α-molybdenum(IV) telluride, neutral vacancy on the Te sublattice, 24-atom simulation cell
functional: hybrid DFT (HSE06)
computed largest gap near EF: 0.491 eV
computed energy of the lowest unoccupied state relative to the highest occupied state: 0.491 eV
experimental value: undoped MoTe2 (2H, P63/mmc): band gap 0.88 eV (300 K, infrared measurement at ambient conditions)

SiO2 in I4/mcm, B substituting for Si, 1 in 8
functional: mBJ
computed largest gap near EF: 6.564 eV
computed energy of the lowest unoccupied state relative to the highest occupied state: 0.743 eV
experimental value: undoped SiO2 (amorphous, fused silica): band gap 9.0 eV (298 K)